Calculated properties

With r2SCAN meta-GGA, we obtain for Ti3MoRu3Co (P4mm, tetragonal) (under biaxial strain of +2% in the (100) plane) a net spin moment of 0.25 Bohr magnetons per atom.

Calculations on Ni2CuAl (Pmmn, orthorhombic) with PET-OMat-S (machine-learned potential) yield a heat of formation of -0.38 eV atom⁻¹. Measurements on Ni2CuAl (alloy, Pm-3m) find a formation enthalpy of -0.4032 eV/atom (high-temperature direct reaction calorimetry).

Calculations on Fr2ZrH6 (P-3m1) with HSE06 hybrid DFT yield a theoretical min. direct gap of 2.794 eV, a Hill shear modulus of 7.04 GPa, an isotropic Young's modulus in the Voigt–Reuss–Hill (VRH) scheme of 17.47 GPa, an elastic constant C11 of 25.98 GPa, an elastic constant C12 of 8.74 GPa and an elastic constant C13 of 5.91 GPa.

Calculations on Ca2HfGeO6 (I4/m) with TASK (remark: doubtful) yield a hole eff. mass (directional harmonic avg.) of 1.972 m_0.

With r2SCAN meta-GGA, we obtain for In3AlO (Pm-3m, cubic) a V/N of 21.2 Å³/atom.

Calculations on CuPtF6 (P-31c) with SevenNet-0 (machine-learned potential) yield a frequency of the lowest Γ-point optical mode (negative values denote imaginary frequencies) of 24.64 cm⁻¹.

Calculations on TcCl6 (P-31m, trigonal) with r2SCAN+rVV10 yield a V/N of 22.8 Å³/atom.

Calculations on Sn4B2TeSe (P-6m2, hexagonal) with DFT-LDA yield a V/N of 19.9 Å³/atom.